{"compound": "CaFI", "space_group": "P63/mmc", "method": "HSE06@PBE", "calculated energy band gap [eV]": 4.80}
{"compound": "ZrSiC2", "space_group": "P63mc", "method": "PET-OMAD-S (machine-learned potential)", "bulk modulus K [GPa]": 158}
{"compound": "Sn2S3Se", "space_group": "Cm", "method": "PBE+D3(BJ)", "cell volume per atom [Å3/atom]": 23.3}
{"compound": "B3PAsSb", "space_group": "P3m1", "system": "(11-20) surface, 5.1 Å film", "method": "DFT-LDA", "work function Φ [eV]": 5.69}
{"compound": "Si₂N₂O", "space_group": "Cmc2₁, No. 36", "system": "(010) surface, 5.5 Å slab", "method": "DFT (PBEsol)", "calculated energy band gap [eV]": 2.62}
{"compound": "As₂Se₃", "space_group": "C2/m, No. 12", "system": "2D sheet, 1L", "method": "HSE06 hybrid DFT", "IP [eV]": 5.55}
{"compound": "Mg₂ZnO₃", "space_group": "P-3m1, No. 164", "system": "(11-20) surface, 9.0 Å slab", "method": "r2SCAN meta-GGA", "calculated energy band gap [eV]": 1.99}
{"compound": "MnZnSe2", "space_group": "P-3m1", "method": "MACE-MPA-0 (machine-learned potential)", "remark": "without LO-TO splitting", "ω_max(Γ) [cm-1]": 171}
{"compound": "Sb₂Ge₃O₉", "space_group": "P6₃/m, No. 176", "system": "2D sheet, 1L", "method": "HSE06@PBE", "calculated energy band gap [eV]": 5.60}
{"compound": "Ba₂PCl", "space_group": "R-3m, No. 166", "system": "(11-20) surface, 4.6 Å slab", "method": "HSE06@PBE", "IP [eV]": 3.33}
{"compound": "ZnSiN₂", "space_group": "R3m, No. 160", "method": "PET-OMAD-S (machine-learned potential)", "cell volume per atom [Å3/atom]": 10.5}
{"compound": "TaW₂", "space_group": "Fmmm, No. 69", "method": "DFT (PBE)", "cell volume per atom [Å3/atom]": 16.7}
{"compound": "MgCdZn₄O₆", "space_group": "P3m1, No. 156", "system": "neutral Zn vacancy (site 1 of 4), 36-atom host supercell, chemical potentials taken from the elemental phases", "method": "DFT (PBE)", "ΔEf [eV]": 5.25}
{"compound": "Rh", "system": "film with its surfaces parallel to the (110) planes, approximately 13 Å thick, with Ag on the outermost Rh sites", "method": "DFT (PBE)", "near-Fermi-level density of states (DOS, window half-width ≈ 0.2 eV) [states/eV per atom]": 1.139}
{"compound": "Ag₆LiInS₄", "space_group": "I222, No. 23", "method": "DFT (PBEsol)", "average electron effective mass [m_e]": 1.19}
{"compound": "beta-FeB", "space_group": "Pnma, No. 62", "method": "DFT (PBEsol)", "cell volume per atom [Å3/atom]": 7.8, "experiment": "volume = 8.23 Å³/atom (300 K, diffraction)"}